Compound; Space group; Case; Functional; Remark; Result; measured
Cs2UBr6; Fm-3m; Gd substituting for U, 1 in 4; HSE06; doubtful: the cells may be in different spin or electronic states, so their differences needn't come from the stated change; theoretical widest gap near the Fermi level 1.726 eV; -
kesterite Cu2ZnSnSe4; I-4; Cd substituting for Cu (site 1 of 2), 25% Cd; HSE06; -; "theoretical widest gap near the Fermi level 0.443 eV; theoretical gap between filled and empty levels 0.000 eV"; undoped Cu2ZnSnSe4 (tetragonal (kesterite or stannite), I-4): band gap = 0.95 eV (300 K, spectroscopic ellipsometry)
Ca2Cl2NiO10Te4; #2; neutral V(O) center (site 5 of 5), 38-atom cell; r2SCAN0; -; "theoretical widest gap near the Fermi level 3.485 eV; theoretical gap between filled and empty levels 3.485 eV; net spin moment of the cell 4 μB; largest spin moment on one atom 1.763 μB"; -
AgInSe2; R-3m; -; HSE06; -; "theoretical widest gap near the Fermi level 0.200 eV; theoretical gap between filled and empty levels 0.200 eV"; AgInSe2 (chalcopyrite, I-42d): band gap = 1.24 eV
CaGa4O7; #15; B(Ga) center (site 2 of 2), 1 in 16; HSE06; -; "theoretical widest gap near the Fermi level 4.506 eV; theoretical gap between filled and empty levels 4.506 eV"; -
Al3GaN3P; #6; -; HSE06; -; "theoretical widest gap near the Fermi level 1.307 eV; theoretical gap between filled and empty levels 1.307 eV"; -
LiNbO3-type ZnSnO3; R3c; Pd substituting for Zn, 1 in 8; evGW0@r2SCAN; -; "theoretical widest gap near the Fermi level 1.669 eV; theoretical gap between filled and empty levels 1.669 eV"; undoped ZnSnO3 (R3c): band gap = 3.4 eV
GeSiN2O; Cc; -; r2SCAN; -; "theoretical widest gap near the Fermi level 4.471 eV; theoretical gap between filled and empty levels 4.471 eV"; -
chalcopyrite MgP2Si; -; Ag(Mg) center, 1 in 10; HSE06; -; "theoretical widest gap near the Fermi level 1.417 eV; theoretical gap between filled and empty levels 0.000 eV"; undoped MgP2Si (I-42d): band gap = 2.2 eV
CdMg2O4Zn; #6; neutral Mg(Cd) center (site 2 of 2), 32-atom cell; HISS; -; "theoretical widest gap near the Fermi level 3.720 eV; theoretical gap between filled and empty levels 3.720 eV"; -
Br4CuGa; #82; Te(Br) center, 1 in 20; HSE06; -; "theoretical widest gap near the Fermi level 1.721 eV; theoretical gap between filled and empty levels 1.525 eV; net spin moment of the cell 1 μB"; -
BeZn3Te4; P-4m2; -; HSE06; -; "theoretical widest gap near the Fermi level 2.633 eV; theoretical gap between filled and empty levels 2.633 eV"; -
Cd6STe6Zn; #1; Al(Cd) center (site 3 of 6), 1 in 12; HSE06; -; "theoretical widest gap near the Fermi level 1.384 eV; theoretical gap between filled and empty levels 0.000 eV"; -
Cs3MnI5; I4/mcm; neutral I interstitial, 36-atom cell; r2SCAN; -; "theoretical widest gap near the Fermi level 1.806 eV; theoretical gap between filled and empty levels 0.758 eV"; -
TlZnCl3; Cc; Te substituting for Cl (site 2 of 3), 1 in 18; PBEsol; -; "theoretical widest gap near the Fermi level 2.238 eV; theoretical gap between filled and empty levels 0.690 eV"; -
ferroelectric H2O4PRb; -; F(O) center (next to 1 H and 1 P), 1 in 16; HSE06; -; "theoretical widest gap near the Fermi level 6.259 eV; theoretical gap between filled and empty levels 0.000 eV"; -